HfCo2Si [P4/mmm], (110) surface, 3.9 Å film / PET-OMat-S (machine-learned potential) / surface formation energy 1.48 J m⁻²
K2PtF6 [P-3m1], O substituting for F, 16.7% O / PBEsol (remark: doubtful) / a 5.733 angstrom / lattice parameter c 4.576 angstrom / average distance from the impurity site to its closest neighbour 1.845 angstrom / relative change in mean atomic volume 1.405 %
SnGeS₄ [I4₁/a] / PBE+D3(BJ) (remark: doubtful) / average high-frequency dielectric constant 6.598 / isotropically averaged refractive index n(λ → ∞) 2.569
theta-Al₂Cu(100) slab, slab thickness = 6.0 Å / PBEsol / surface formation energy 1.48 J m⁻²
Li₂Sr₆SbAsO₁₂ [R3̄] / PBEsol / B_0 102 GPa
wurtzite LiBr / HSE06 / calculated E_g 6.16 eV [measured: LiBr (Fm-3m): band gap = 7.6 eV]
Ga2AlAs2Sb [P3m1] / PBE (remark: doubtful) / C44 31.34 GPa / Poisson's ratio (Voigt–Reuss–Hill average) 0.275 / empirical Vickers hardness estimate 4.566 GPa / aggregate compressional wave velocity V_P 4.553 km/s / aggregate shear-wave velocity V_S 2.536 km/s / Debye temperature Θ_D from the average sound velocity 284.6 K
SnGe2SeTe2 [P3m1], (11-20) surface, 6.3 Å film / rSCAN (remark: doubtful: it includes the strain energy of another functional's geometry) / surface formation energy 0.34 J m⁻²
La2NiO4 [Fmmm] / PBE+U (remark: doubtful: the cell isn't fully relaxed) / net spin moment 0.13 μ_B/atom
Cd₄SSeTe₂ [Pm], neutral vacancy on the Te sublattice (site 1 of 2), 32-atom host supercell / PBEsol / calculated width of the largest electronic gap close to E_F 0.598 eV / calculated gap between the highest occupied and lowest unoccupied levels 0.598 eV
WMoTe₄ [P6̄m2], Bi at the W position, site fraction 1/4 / rev-vdW-DF2 / a 3.570 angstrom / lattice parameter c 14.68 angstrom / ⟨d_NN⟩ (dopant site, 6-fold coordination) 3.088 angstrom / relative change in mean atomic volume 6.082 %
ZnSc₂O₄ [Fd3̄m] / MACE-MPA-0+D3(BJ) (machine-learned potential) / B_0 169 GPa
Zn₆S₄SeTe [P3m1], Sb at the Zn position (site 3 of 6), site fraction 1/18 / PBEsol (remark: doubtful: the moment doesn't fit the electron count, so bands are partly filled on this k-mesh) / net spin magnetization integrated over the cell 0.625 μB / maximum local spin moment 0.142 μB
CSi7 [Cm], (010) surface, 7.3 Å film / PW91 / calculated E_g 0.00 eV
CdZrNi₂In [Cmmm] / PET-OMat-S (machine-learned potential) / B_0 104 GPa
alpha-SnS(010) slab [Pnma], slab thickness = 8.1 Å / PBEsol / CBM depth below vacuum 4.11 eV [measured: SnS (Pnma): electron affinity = 3.65 eV (single crystal, 300 K, XPS and IPES)]